Fe₂Co₂Pd in I4mm, (100) biaxial strain, ε = +1.5% by PET-OMat-S (machine-learned potential) -> volume 12.5 Å^3/atom
FeB-type hafnium monosilicide, (001) biaxial strain, ε = +1.5% by SevenNet-0 (machine-learned potential) -> volume 17.5 Å^3/atom [measured: unstrained HfSi (Pnma): volume 16.97 Å³/atom (diffraction)]
VFeBC in Pnma by DFT (PBE) -> volume 8.3 Å^3/atom
CdMnTe₂ in Cm by r2SCAN meta-GGA -> volume 33.3 Å^3/atom
CaCdZnSb₂ in P3m1 by DFT (PBEsol) -> volume 26.3 Å^3/atom
SnGeO4 in I41md, -1.5% biaxial strain in the (001) plane by PET-MAD-S 1.6 (machine-learned potential) -> volume 10.5 Å^3/atom
elemental bismuth in Pmma, initial structure: P2/m by DFT (PBEsol) -> volume 33.2 Å^3/atom [measured: Bi (R-3m): volume 34.99 Å³/atom (4 K, diffraction)]
TaHf₂NbGe₄ in Pmmm by r2SCAN meta-GGA -> volume 17.7 Å^3/atom
MgS₂ in R3̄m by DFT (PBE) -> volume 21.0 Å^3/atom
2H-tungsten(IV) sulfide by DFT-LDA -> volume 17.1 Å^3/atom [measured: volume 17.68 Å³/atom (diffraction)]
CsRbCl2 in P-3m1, +3% biaxial strain in the (0001) plane by DFT (PBEsol) -> volume 39.4 Å^3/atom
La₃TiAl₂O₉ in Cmmm, (001) biaxial strain, ε = +0.8% by DFT (PBEsol) -> volume 11.3 Å^3/atom
titanium(IV) oxide in P3₂21 by PBE+D2 -> volume 19.8 Å^3/atom [measured: TiO2 (P42/mnm): volume 10.41 Å³/atom (diffraction)]
rock-salt mercury(II) telluride in Fm3̄m, initial structure: rock salt by DFT (PBE) -> volume 29.0 Å^3/atom [measured: HgTe (F-43m): volume 33.85 Å³/atom (diffraction)]
Hf₃ZrO₈ in P4̄2m, (001) biaxial strain, ε = +0.8% by CHGNet 0.3.0 (machine-learned potential) -> volume 11.5 Å^3/atom
V2AlO4 in Fd-3m by MACE-MPA-0 (machine-learned potential) -> volume 10.7 Å^3/atom [measured: volume 9.82 Å³/atom (diffraction)]
Li₂BiNbO₆ in P4/m, external pressure of 16 GPa by SevenNet-0 (machine-learned potential) -> volume 11.4 Å^3/atom
YZnPb in Imma by DFT (PBEsol) -> volume 23.1 Å^3/atom
ZnHgS₂ in P4̄m2, uniaxially strained by +1.5% along [100] by Stillinger-Weber (force field) -> volume 22.4 Å^3/atom
CoAg3 in P-6m2 by MACE-MPA-0 (machine-learned potential) -> volume 16.4 Å^3/atom
InGaO3 in Pnma by MACE-MPA-0 (machine-learned potential) -> volume 10.9 Å^3/atom [measured: InGaO3 (P63/mmc): volume 11.42 Å³/atom (diffraction)]
Hg₂Zn₂S₃Se in P3m1 by SevenNet-l3i5 (machine-learned potential) -> volume 24.5 Å^3/atom
Si₅C₃ in Cm, (001) biaxial strain, ε = -1.6% by PET-OMat-S (machine-learned potential) -> volume 12.5 Å^3/atom
HfGeSi₂O₈ in I4̄m2, (001) biaxial strain, ε = -1% by DFT (PBEsol) -> volume 10.1 Å^3/atom
half-Heusler ThPtSn by DFT (PBEsol) -> volume 25.5 Å^3/atom
Cd₃SeTe₂ in Imm2 by r2SCAN meta-GGA -> volume 33.0 Å^3/atom
MgAl₂N₂F₂ in F4̄3m by DFT (PBE) -> volume 11.3 Å^3/atom
EuRu₂Ge in P6₃/mmc by PBE+U -> volume 18.4 Å^3/atom
ZrV₅CN₅ in P3m1 by GFN1-xTB (tight binding) (remark: doubtful: it relaxed to a cell whose proportions differ from the given one's by over 8%) -> volume 9.1 Å^3/atom
CuZnCr₄O₈ in F4̄3m by PBE+U -> volume 10.9 Å^3/atom
WMo3Te8 in P-6m2 by DFT-LDA -> volume 24.4 Å^3/atom
3C-SiC in F-43m, at 10 GPa by GFN1-xTB (tight binding) -> volume 10.8 Å^3/atom [measured: SiC (F-43m) at ambient pressure: volume 10.35 Å³/atom (diffraction)]